Calculated properties

* Al2CmN3 [Cmc21]: r2SCAN volume 12.8 Å³/atom
* Ta14AuS2 [I4/mmm, no. 139]: r2SCAN volume 18.2 Å³/atom
* Ca2Y4O4TeF6 [I4/mmm, no. 139]: r2SCAN volume 15.1 Å³/atom
* NiPdPb3 [Pnma, no. 62]: PBEsol volume 22.1 Å³/atom
* NiRh2O4 [Imma, no. 74]: r2SCAN+U volume 11.0 Å³/atom
* Ge5Si [Cmc21, no. 36]: r2SCAN volume 22.3 Å³/atom
* rock-salt MnO: r2SCAN+U volume 11.0 Å³/atom; vs observed: volume = 11.02 Å³/atom (diffraction)
* Ca2GaSb(BO3)4 [P-1, no. 2]: r2SCAN volume 10.6 Å³/atom
* GePH [R3m, no. 160]: HSE06+D3 volume 17.4 Å³/atom
* MgBe4N3 [P-31m, no. 162]: r2SCAN volume 7.7 Å³/atom
* Sr3TeO6 [Pa-3, no. 205]: PBEsol volume 15.2 Å³/atom; vs observed: Sr3TeO6 (P-1): volume = 14.36 Å³/atom (296 K, diffraction)
* NaOH·H2O [Pbca]: r2SCAN+rVV10 volume 8.6 Å³/atom